DFT results

1. TiW₃ [Immm], fixed TiCr₃ cell: hybrid DFT (HSE06) calculated energy band gap 0.0 eV
2. LaFe₂Ge₂ [I4/mmm], +1.6% strain applied along the [100] axis: optB86b-vdW calculated energy band gap 0.0 eV; vs lab value: unstrained LaFe2Ge2 (I4/mmm): band gap 0 eV (a metal, no gap)
3. ZnIn₂Cl₄ [C2/m]: hybrid DFT (HSE06) calculated energy band gap 2.9 eV
4. Ca3MgO4 [Cmmm], +0.8% uniaxial strain along [001]: hybrid DFT (HSE06) calculated energy band gap 5.6 eV
5. 2H-AlN: evGW0@r²SCAN calculated energy band gap 6.2 eV; vs lab value: band gap 6.2 eV (wurtzite, 300 K, direct)
6. RuRhCdSn [F4̄3m], fixed RuRhZnSn cell: hybrid DFT (HSE06) calculated energy band gap 0.0 eV
7. HfW2VC4 [P4/mmm]: hybrid DFT (HSE06) calculated energy band gap 0.0 eV
8. CsScTe₂ [R3̄m]: GW (G0W0 from r²SCAN) calculated energy band gap 2.1 eV
9. NaInW₂O₈ [P3̄m1]: Hartree-Fock calculated energy band gap 14.4 eV
10. NaAgF6 [R-3], +1% uniaxial strain along [1-100]: GW (G0W0 from HSE06) calculated energy band gap 6.1 eV
11. Ag₂Cu [P6₃/mmc], fixed Pt₂Cu cell: DFT (r2SCAN) calculated energy band gap 0.0 eV
12. ordered Cs₀.₅Na₀.₅MgP [P4mm]: CAM-B3LYP calculated energy band gap 4.5 eV
13. K2SnHfSe4 [P2/m]: hybrid DFT (HSE06) calculated energy band gap 0.6 eV
14. ScAgO₂ [P6₃/mmc], at a pressure of 12 GPa: hybrid DFT (HSE06) calculated energy band gap 3.6 eV; vs lab value: ScAgO2 (R-3m) at ambient pressure: optical gap 3.8 eV (powder, diffuse reflectance)
15. Sc₃O₄Br [P4/mmm]: hybrid DFT (HSE06) calculated energy band gap 3.0 eV
16. MgRh₂In [Fm3̄m]: hybrid DFT (HSE06) calculated energy band gap 0.0 eV